First-principles data

[r²SCAN] ordered Ba0.5Sr2.5SiO5 [Fmm2, No. 42], biaxially strained by -1.2% in the (001) plane: softest optical mode frequency at q = 0 (negative if unstable) = 43.02 cm⁻¹, direction-averaged optical dielectric constant = 3.313, direction-averaged n(0) = 1.820
[PET-MAD-S 1.6 (machine-learned potential)] CsHgInF6 [P312, No. 149]: softest optical mode frequency at q = 0 (negative if unstable) = 46.58 cm⁻¹
[r2SCANh] InP [Cmc21]: cell volume per atom = 25.6 Å³ per atom [experiment: InP (F-43m): volume 25.03 Å³/atom (diffraction)]
[r²SCAN] NiAlGe [F-43m, No. 216], uniaxially strained by +1.6% along [110] (remark: without LO-TO splitting): highest-frequency Γ mode without LO–TO splitting = 294 cm⁻¹